How well do first-principles methods describe CsCu3O2 (P-3m1)?

Lattice constant a. Calculations give 5.213 Å with PBE, 5.102 Å with r2SCAN and 5.288 Å with HSE06. Measurements give 5.25 Å (diffraction).

Volume. Calculations give 20.32 Å³/atom with PBEsol+U, 20.47 Å³/atom with PBEsol, 20.15 Å³/atom with r²SCAN+rVV10, 19.99 Å³/atom with PET-MAD-S 1.6+D3(BJ) (machine-learned potential), 22.55 Å³/atom with HSE06, 20.23 Å³/atom with vdW-DF3-opt2, 18.92 Å³/atom with PBEsol+D3(BJ), 21.04 Å³/atom with r2SCAN, 22.28 Å³/atom with PBE+U, 20.88 Å³/atom with r²SCAN+U, 22.44 Å³/atom with PBE and 21.88 Å³/atom with SevenNet-l3i5 (machine-learned potential). In the lab it is 21.65 Å³/atom (diffraction).

Lattice constant c. Calculations give 5.591 Å with r2SCAN and 5.595 Å with HSE06. In the lab it is 5.442 Å (diffraction).